Computed values

According to WC, CdZn3O4 [Amm2] has a computed lowest direct bandgap of 0.395 eV. Measurements on CdZn3O4 (alloy, P63mc) find a band gap of 2.46 eV (film, near-band-edge luminescence). According to GLLB-SC, alpha-CsSnI3 [Pm-3m] (+2.4% uniaxial strain along [111], other dimensions held) has a computed lowest direct bandgap of 0.936 eV. At the mBJ level, CdZnS2 [R3m] (-2% isotropic strain within the (0001) plane) shows a computed lowest direct bandgap of 2.788 eV. According to GW (G0W0@PBEsol), YInN2 [P4/nmm] has a computed lowest direct bandgap of 1.401 eV. At the HSE06@PBE level, Al4N3P [Pm] (+1.5% equibiaxial strain in (001), other strain components zero) shows a computed lowest direct bandgap of 1.357 eV. According to GW (G0W0@PBE), zinc-blende AlAs [F-43m] (+1% biaxial strain in the (001) plane) has a computed lowest direct bandgap of 2.318 eV. In the lab, unstrained AlAs (zincblende, F-43m) shows a smallest direct gap of 3.14 eV (300 K, transmission). According to GGA-PBE, GaAlO3 [R-3] (+2.4% biaxial strain in the (10-10) plane) has a computed lowest direct bandgap of 3.412 eV. Experimentally, GaAlO3 (alloy, R-3c) has a band gap of 6.45 eV (film, XPS energy-loss onset). According to GGA-PBE, Lu4AlNbO10 [Cc] (-3.6% biaxial strain in the (100) plane, other dimensions held) has a computed lowest direct bandgap of 3.375 eV. At the HSE06@PBE level, WMo3S4Te4 [Pm] (+1.5% biaxial strain in the (001) plane) shows a computed lowest direct bandgap of 1.616 eV. At the GFN1-xTB (tight binding) level, HfTi3O8 [C2/m] (+1.6% uniaxial strain along [001]) shows a computed lowest direct bandgap of 1.396 eV. At the GGA-PBE level, InGa2Al3N6 [Cm] (under an applied pressure of 4 GPa) shows a computed lowest direct bandgap of 2.054 eV. At the HSE03 level, 4H-ZnS (-0.8% isotropic strain within the (0001) plane) shows a computed lowest direct bandgap of 3.298 eV. As measured, unstrained ZnS (4H, P63mc) has a band gap of 3.85 eV. According to HSE, Li4ScNbN4 [P2/m] (-3% uniaxial strain along [100]) has a computed lowest direct bandgap of 2.018 eV. At the HSE06@PBE level, ZrCl4 [P2/c] (-3.6% equibiaxial strain in (001), other strain components zero) shows a computed lowest direct bandgap of 5.049 eV. According to HSE06@PBE, a sheet of GeSe has a computed lowest direct bandgap of 1.261 eV. According to HSEsol, chalcopyrite CuGaSe2 (uniaxial strain ∥ [110]: -1%) has a computed lowest direct bandgap of 1.290 eV. As measured, unstrained CuGaSe2 (chalcopyrite, I-42d) has a band gap of 1.7 eV.